DFT results

Crystal  Symmetry  System  Method  Remark  ω_max(Γ) [cm^-1]  experiment
Zr2PdAl3  R-3m  -1.5% uniaxial strain along [1-100]  PBEsol  without LO-TO splitting  467  -
Na2TeO4  I-42m  -  SevenNet-0+D3(BJ) (machine-learned potential)  without LO-TO splitting  769  -
FeOsRhGe  F-43m  -  SevenNet-0 (machine-learned potential)  without LO-TO splitting  223  -
VSn3  I4/mmm  -  PBEsol  without LO-TO splitting  140  -
CrNi3Zn2  P4/mmm  lattice fixed to that of MoNi3Zn2  PET-OMat-S (machine-learned potential)  without LO-TO splitting  254  -
MgPtPdAl  F-43m  -  PBEsol  without LO-TO splitting  317  -
zinc-blende HgSe  F-43m  +1% biaxial strain in the (110) plane  BEEF-vdW  without LO-TO splitting  103  unstrained HgSe (F-43m): highest zone-centre phonon = 133 cm⁻¹ (90 K, Raman scattering)
Ga2AlN3  I-4m2  -1.5% biaxial strain in the (110) plane  PBEsol  without LO-TO splitting  742  -
Na2Li2TiO4  C2/m  lattice fixed to that of Na2Li2HfO4  r2SCAN  without LO-TO splitting  618  -
Mg2Pb3  R-3m  -  PET-OMAD-S (machine-learned potential)  without LO-TO splitting  190  -
Ti2Sn3S7Se3  P3m1  uniaxial [11-20] strain of +1.5%, laterally clamped  r²SCAN+D3(BJ)  without LO-TO splitting  367  -
Li2MgGa  Fm-3m  -  BEEF-vdW  without LO-TO splitting  430  -